DFT (LDA) predicts that a sheet of alpha-GeSe (Pnma) (3 layers) has a conduction band minimum below the vacuum level of 3.9 eV. Experiment gives GeSe (Pnma) an electron affinity of 4.27 eV (ionisation energy less the band gap).

MACE-MPA-0 (machine-learned potential) gives In2PSb (R-3m) a lowest ω_opt(Γ) (< 0 if imaginary) of 56.89 cm-1.

BLYP+D3(BJ) predicts that the (010) monoclinic CuTe2Br surface (P2_1/c) (d_slab = 7.2 Å) has an ionisation energy of 5.1 eV.

HSE06@PBE predicts that the (0001) alpha-quartz GeO2 surface (P3_221) (d_slab = 7.7 Å) has a calculated smallest valence-to-conduction band gap at the same k-point of 4.368 eV. Experimentally, bulk GeO2 (hexagonal, quartz type, P3121) has a band gap of 6.6 eV.

PET-OMat-S (machine-learned potential) gives orthorhombic Al2InP2As (Imm2) a G_H of 38.17 GPa and an isotropic Young's modulus in the Voigt–Reuss–Hill (VRH) scheme of 96.73 GPa.

DFT-PBEsol gives the (110) bcc Nb surface (d_slab = 18.7 Å) (remark: doubtful: it includes the strain energy of another functional's geometry) a surface energy of 2.3 J/m^2. Measurements on Nb (Im-3m) find a mean surface energy of 2.1 J/m² (high temperature, printed temperature unit doubtful).

vdW-DF-cx predicts that a sheet of HfTaSe4 (P2/m) (1 layer) has a ΔH_f of -1.0 eV per atom.

LAK gives c-BN a calculated smallest valence-to-conduction band gap at the same k-point of 9.787 eV. In experiments on BN (hexagonal layered, P63/mmc), the smallest direct gap is 6.36 eV (film, 300 K, photocurrent excitation spectroscopy).

rev-vdW-DF2 gives an isolated sheet of 2H-WSSe (2L) a calculated energy gap of 1.0 eV. In experiments on WSSe (P3m1), the optical gap is 1.9 eV (film, 1 layer, 0 K, photoluminescence).

DFT-r2SCAN gives the (010) surface of TaNb2N3 (Amm2) (4.4 Å film) a calculated energy gap of 0.0 eV.

BLYP gives Sr2HfZrS5O (Cm) (remark: doubtful: it includes the strain energy of another functional's geometry) a mixing enthalpy with respect to I4/m Sr2HfZrO6 and I4/m Sr2HfZrS6 of 34.26 meV/atom.

optB88-vdW predicts that an isolated sheet of rhombohedral aluminum antimonide AlSb (R-3m) (2L) has an energy of cleavage of 0.4 J/m^2.

AM05 predicts that trigonal Zr6CN5 (P-3m1) has a density of states within about 0.4 eV of the Fermi energy of 0.298 states/eV per atom.

DFT (LDA) gives the (010) orthorhombic Ti2N2O surface (Cmc2_1) (d_slab = 9.0 Å) an ionisation energy of 4.9 eV.

BLYP gives neutral v_Ta (site 1 of 2) in trigonal tantalum tungsten molybdenum nitride Ta2W2MoN5 (P3m1) (40-site supercell) a density of states within about 0.4 eV of the Fermi energy of 0.417 states/eV per atom.

DFT (LDA) gives the (001) monoclinic intermetallic TiAl surface (C2/m) (d_slab = 8.6 Å) a work function of 3.9 eV.

optB88-vdW predicts that Ta substituting for Nb in NbWS2Se2 (P-6m2) (1 in 4) (remark: doubtful: it includes the strain energy of another functional's geometry) has a substitution energy of 0.0 eV.

DFT-PBE gives the (010) orthorhombic NiPdGeSi surface (Pmn2_1) (d_slab = 5.7 Å) a density of states within about 0.2 eV of the Fermi energy of 0.561 states/eV per atom.

DFT-PBEsol gives the (10-10) hexagonal intermetallic ZrOs2 surface (P6_3/mmc) (d_slab = 13.4 Å) a surface energy of 3.0 J/m^2.

PBE+D3(BJ) gives monoclinic titanium tin sulfide TiSn2S6 (C2/m) an average spacing between neighboring layers of 5.692 Å.

PET-OMat-S (machine-learned potential) predicts that orthorhombic intermetallic Fe8Co4Ni3Pd (Pmm2) has a bulk modulus B_0 of 149 GPa.

DFT-PBE predicts that the (11-20) hexagonal Be surface (P6_3/mmc) (d_slab = 10.2 Å) has a work function of 4.0 eV. In experiments on Be (P63/mmc), the work function is 4.95 eV.

DFT-r2SCAN gives tetragonal intermetallic Ag2NiSn (P4/nmm) a cell length a of 4.255 Å and a c-axis lattice parameter of 7.339 Å.

DFT-PBEsol predicts that a slab model of the (110) surface of magnesium zinc oxide MgZnO2 (~8 Å thick ({100} of the parent cubic lattice), outermost Zn replaced by Sn) has a conduction band minimum below the vacuum level of 2.8 eV.

DFT-r2SCAN predicts that the (0001) surface of β-Sn3N4 (P63/m) (3.4 Å film) has a conduction band minimum below the vacuum level of 4.7 eV.

DFT-PBE predicts that Cl_O (4-fold site) in m-ZrO2 (substitution level 1/16) has an avg. dopant–NN distance (4 neighbors) of 2.592 Å and a relative variation of the volume per atom of 3.836 %.

r2SCAN+D3(BJ) gives a sheet of SnF4 (I4/mmm) (3 layers) an ionisation energy of 11.3 eV.

DFT (LDA) predicts that a sheet of InP (P4/nmm) (1 layer) has a calculated energy gap of 0.0 eV. When InP (F-43m) is measured, the band gap is 1.3 eV (p-type).

DFT-PBE predicts that a slab model of the (10-10) surface of palladium telluride PdTe2 (~11 Å thick) has a cell length a of 4.103 Å, a cell length b of 5.214 Å, an average nearest-neighbor distance of 2.675 Å and a thickness between the outermost atoms of 9.271 Å.

DFT (LDA) gives the (010) surface of Cd2ZnS2Se (Cm) (4.0 Å film) an average nearest-neighbor distance of 2.310 Å, a height difference between the highest and lowest nuclei in the film of 2.666 Å and a minimum nearest-neighbour distance of 2.206 Å.

DFT (LDA) predicts that an isolated sheet of rhombohedral cadmium tin sulfide CdSnS3 (R3m) (1 monolayer) (remark: doubtful: it includes the strain energy of another functional's geometry) has a ΔH_f of -0.3 eV per atom.

DFT-PBE gives C substituting for B (site 2 of 4) in WCrB8 (C2/m) (6.25% C) a cell length a of 7.434 Å, a cell length b of 2.928 Å, a c-axis lattice parameter of 7.419 Å, an avg. dopant–NN distance (4 neighbors) of 1.753 Å and a relative variation of the volume per atom of -0.741 %.